First-principles data

Task: estimate the Boltzmann equation in r²SCAN result for BaZrTeO6 (P312) (temperature: 300).
Answer: direction-averaged lattice contribution to the thermal conductivity at 300 K from Boltzmann transport theory at the r2SCAN level 4.13 W/m-K, lowest directional κ_L at 300 K (r2SCAN) 2.80 W/m-K, lattice thermal conductivity anisotropy κ_max/κ_min at 300 K (r2SCAN) 1.7, r2SCAN average phonon linewidth-to-frequency ratio at 300 K 1.5 % and coherence fraction κ_C/(κ_P + κ_C) at 300 K from r2SCAN BTE calculations 3.62 %

Q: What does r2SCAN give for BeTa4Te4 (Pbam, #55)?
A: The root-mean-square Fermi speed ⟨v_F²⟩^(1/2) is 3.08 10⁵ m/s, the a-axis plasma frequency is 0.82 eV, the plasma frequency along the b axis is 0.76 eV, the plasma frequency for light polarized along c is 3.48 eV and the ratio of the largest to the intermediate plasma frequency (r2SCAN) is 4.2.

Q: What does r²SCAN+rVV10 give for Sb(BO3)(TeO3) (P-1, #2)?
A: The G is 38 GPa and the Young's modulus of elasticity is 91 GPa.

Task: estimate the r2SCAN result for ordered Sn0.5Si0.5O2 (I41/amd, #141).
Answer: G 98 GPa and Young's modulus of elasticity 256 GPa

Task: estimate the r2SCAN result for Ni2Ga3 (P-3m1, #164).
Answer: theoretical band gap E_g 0.0 eV

Task: estimate the HSE06 result for TlPbTa3O7(TeO3)F2 (P212121, #19).
Answer: theoretical band gap E_g 4.7 eV

Task: estimate the DD-RSH-CAM with spin-orbit coupling result for NbON (Pbca, #61).
Answer: theoretical band gap E_g 2.8 eV
Measurements on NbON (P21/c) find an optical gap of 2.1 eV (at an unstated temperature, on a film).

Q: What does r²SCAN+rVV10 give for Pb4AsSe3 (Pm-3m, #221)?
A: The density is 8.41 g/cc, the E_hull (compound itself excluded from the hull) is 56 meV atom⁻¹, the cohesive energy is 3.40 eV atom⁻¹ and the DOS at E_F is 0.44 per eV per atom.

Task: estimate the r²SCANh result for Sb12SiO20 (I23, #197).
Answer: theoretical band gap E_g 3.4 eV

Q: What does r²SCAN+rVV10 give for BaGe2TeSe4 (I4122, #98)?
A: The theoretical min. direct gap is 1.09 eV.

Q: What does r2SCAN give for a (01-12)-oriented Mg2GeTa2O9 surface (R3c, #161)?
A: The surface energy γ is 1.4 J m-2.

Task: estimate the HSE06 fit to orders result for Nb2V4O9 (P-3c1) (transition: Néel).
Answer: T_N^MF (HSE06, energy mapping) 1052 K, paramagnetic Curie temperature θ_p by energy-mapping analysis with HSE06 -1173 K, spin-wave bandwidth (HSE06, total-energy mapping) 195 meV and HSE06 magnon velocity v_m by the energy-mapping method 44.3 km s⁻¹

Q: What does r2SCAN give for AgZn3 (Pnma, #62)?
A: The formation energy is 0.0 eV atom⁻¹.
In experiments on AgZn3 (P63/mmc), the formation enthalpy is -21.8 kJ/mol, or -0.0564 eV/atom (298 K).

Q: What does r²SCAN+U give for FeSbO4 (Cmmm, #65) (temperature: 300)?
A: The r2SCAN+U BTE 4ph share of heat-carrying phonon scattering at T = 300 K is 4.1 % and the phonon mean free path at 50% cumulative lattice thermal conductivity at 300 K (BTE, r2SCAN+U) is 57.6 nm.

Q: What does PBEsol give for Nb2Be17 (R-3m)?
A: The net magnetic moment μ is 0.0 μB/atom.

Task: estimate the r2SCAN result for Pb2MoO4 (P-4, #81).
Answer: G 33 GPa and Young's modulus of elasticity 83 GPa

Task: estimate the Boltzmann equation in PET-OMat, on a structure that the potential relaxed and DFT didn't result for La2Cu2O5 (P42/m, #84) (temperature: 300) (remark: without scattering by spins).
Answer: mean lattice thermal conductivity κ_L at 300 K (BTE, machine learning potential) 4.24 W/m-K, largest eigenvalue of the κ_l tensor at 300 K (MLIP + BTE) 4.56 W/m-K, lowest principal lattice thermal conductivity (LTC) at 300 K from a phonon BTE calculation with a machine learning potential (MLP) 4.08 W/m-K, ratio of maximum to minimum directional lattice thermal conductivity at 300 K from the Boltzmann transport equation with a machine learning interatomic potential 1.12, average isotopically pure lattice thermal conductivity at 300 K (BTE, machine-learning potential) 4.24 W/m-K and aa component of the lattice thermal conductivity tensor at 300 K (phonon Boltzmann equation, ML interatomic potential) 4.08 W/m-K

Task: estimate the perturbation theory (r²SCAN) result for orthorhombic Ca2Sn (temperature: 600, bands: hse06, carriers: electrons, doping: 19).
Answer: high-frequency dielectric constant used as input to AMSET 14.2

Task: estimate the r²SCAN+rVV10 result for FeTeSe (Pmn21, #31).
Answer: formation energy -0.2 eV atom⁻¹

Q: What does r2SCAN give for NaCa3Gd4Ti3Ta4NbO28 (P1)?
A: The cell volume per atom is 12 Å3/atom.

Q: What does r2SCAN give for Sr2AgHg2V3O12 (I41/acd, #142)?
A: The cell volume per atom is 14 Å3/atom.

Q: What does r2SCAN give for LiCoB4 (Cmmm, #65)?
A: The cell volume per atom is 8 Å3/atom.

Task: estimate the r²SCAN+U result for CuMg5O6 (C2/m, #12).
Answer: density 4.16 g/cc and E_hull (compound itself excluded from the hull) 24 meV atom⁻¹

Q: What does a learned potential, quasi-harmonic to first order, on a structure that the potential relaxed and DFT didn't give for CuNi4O5 (P-1, #2)?
A: The MLIP-predicted CLTE at T = 300 K, averaged over the three axes is 9.5 ppm/K, the linear thermal expansivity α averaged over 300–1000 K with a machine-learned force field is 11.1 ppm/K, the Grüneisen parameter γ at 300 K (MLIP) is 1.56 and the thermal pressure coefficient αK_T at 300 K (MLIP) is 5.74 MPa/K.

Q: What does r2SCAN give for the (101) surface of Rb3TbF6 (I4/mmm) (remark: 4f levels left out)?
A: The valence band maximum below the vacuum level is 6.3 eV.

Q: What does r²SCAN+U, with HSE06's ε∞ give for KFeO2 (Pna21, #33)?
A: The g_33,max is 138.3 mV m/N, the maximum thickness-extensional electromechanical coupling k_t² is 1.9 %, the max. thickness-shear k² is 6.3 % and the largest ratio of the squared effective piezoelectric coefficient e31,f to the absolute permittivity is 4.5 GPa.

Q: What does HSE06 give for BeB2C4 (Cm, #8)?
A: The theoretical min. direct gap is 1.15 eV, the density is 2.31 g/cc and the E_hull (compound itself excluded from the hull) is 126 meV atom⁻¹.

Q: What does r2SCAN give for Zr3CuAu5 (I4mm, #107) (remark: the magnetic order is undecided)?
A: The maximum on-site magnetic moment is 0.21 μB, the net magnetization is 0.03 T, the magnitude of the spin polarization at the Fermi level is 14 % and the energetic preference for ferromagnetism over the lowest-lying alternative ordering is -2 meV per magnetic atom.

Task: estimate the r²SCAN+U result for Mg11NiO12 (P4/mmm, #123).
Answer: E_hull (compound itself excluded from the hull) 0 meV atom⁻¹

Task: estimate the vdW-DF3-opt2 result for Nb4C3Cl2 (P-3m1, #164).
Answer: density 6.38 g/cc, E_hull (compound itself excluded from the hull) 8 meV atom⁻¹ and DOS at E_F 0.35 per eV per atom

Q: What does r2SCAN give for Y4NiAu3 (Pmm2, #25)?
A: The formation energy is -0.8 eV atom⁻¹.

Q: What does r²SCAN+rVV10 give for ordered WSe1.5S0.5 (P-6m2, #187)?
A: The cell volume per atom is 20 Å3/atom.